Calculated properties

[PW91] m-HfO₂, (001)-plane biaxial strain: +2%, cell clamped out of plane: electron effective mass m* = 1.50 mₑ
[DFT (PBE)] CrMoC₂ (space group P4/mmm, No. 123): crystallographic density Dx = 7.332 g/cm^3, average nearest-neighbor distance = 2.117 Å, a-axis lattice constant = 3.033 Å, length of lattice vector c = 4.233 Å, mean Cr-site bond distance (CN = 6) = 2.135 Å
[r2SCAN meta-GGA] SnSi3 (space group R-3m), on the lattice of GeSi3: average nearest-neighbor distance = 2.474 Å, mean Sn-site bond distance (CN = 6) = 2.555 Å
[revTPSS] wurtzite BAs: atomic volume = 13.7 A^3/atom [measured: BAs (F-43m): volume = 13.63 Å³/atom (diffraction)]
[DFT (PBE)] Pb₂ZrSnO₆ (space group Amm2, No. 38), under biaxial strain of -1% in the (001) plane: electron effective mass m* = 0.33 mₑ
[DFT-LDA] Mg₂Cu₃Au (space group R3̄m, No. 166): E_f = -0.25 eV per atom
[DFT-LDA] Ge₄S₂SeTe (space group Pm, No. 6), (001)-plane biaxial strain: +3%, cell clamped out of plane: electron effective mass m* = 0.23 mₑ
[MS2] InGaS2, sheet (remark: doubtful): ionization potential = 6.74 eV
[PBEsol0] Pb₂SSe (space group Pmm2, No. 25): theoretical electronic band gap = 1.48 eV [measured: PbS0.5Se0.5 (alloy, Fm-3m): band gap = 0.33 eV (300 K)]
[PBE+U] CuPVO4 (space group P21/c): E_f = -2.06 eV per atom
[DFT (PBE)] MnZnS₂ (space group Cm, No. 8), under biaxial strain of -0.75% in the (001) plane: net magnetic moment μ = 0.00 μB/atom
[PET-MAD-S 1.6 (machine-learned potential)] AuScSn₂O₆ (space group Pmm2, No. 25), at 10 GPa: atomic volume = 12.3 A^3/atom
[MACE-MPA-0 (machine-learned potential)] LaPt₂Zn (space group P6₃/mmc, No. 194): E_f = -0.93 eV per atom
[r2SCAN meta-GGA] MoSnO₄ (space group Cmmm, No. 65), [010], [100] shear strain component = +3.6%: highest spin moment of any atom = 1.632 μB
[DFT-LDA] CaNi5 (space group P6/mmm): density of states within about 0.2 eV of the Fermi energy = 1.365 states/eV per atom, highest spin moment of any atom = 0.000 μB
[DFT (PBE)] RhCoAl2 (space group P4/mmm), +0.75% uniaxial strain along [100] (remark: without LO-TO splitting): maximum zone-center phonon frequency (no LO-TO splitting) = 366 cm⁻¹
[DFT-LDA] Sn₃Si₇ (space group R3m, No. 160) (remark: without LO-TO splitting): maximum zone-center phonon frequency (no LO-TO splitting) = 488 cm⁻¹
[DFT (PBE)] Hg₂Zn₃O₅ (space group R3m, No. 160): crystallographic density Dx = 7.781 g/cm^3, average nearest-neighbor distance = 2.051 Å, a-axis lattice constant = 3.370 Å, length of lattice vector c = 44.10 Å, mean Hg-site bond distance (CN = 4) = 2.272 Å
[MACE-MPA-0+D3(BJ) (machine-learned potential)] Sc3In2AlN6 (space group C2/m), -2.4% biaxial strain in the (001) plane: strain-induced change in total energy = 16.86 meV/atom, mean in-plane normal stress in the tension-positive convention = -10.50 GPa
[PET-OMAD-S (machine-learned potential)] Ta₂VNb₃C₆ (space group C2/m, No. 12): atomic volume = 10.7 A^3/atom
[HSE06@PBE] GeHfO4 (space group P63mc): theoretical electronic band gap = 6.27 eV
[DFT (PBE)] Ti₃Fe₄Al₄ (space group Immm, No. 71): atomic volume = 14.1 A^3/atom
[HSE06 hybrid DFT] HfZrO₄ (space group Cmmm, No. 65), under biaxial strain of +1.5% in the (001) plane: theoretical Eg^dir = 5.097 eV
[DFT (PBE)] PdGa2 (space group I4/mcm): lowest zone-center optical phonon frequency (negative if imaginary) = 62.42 cm⁻¹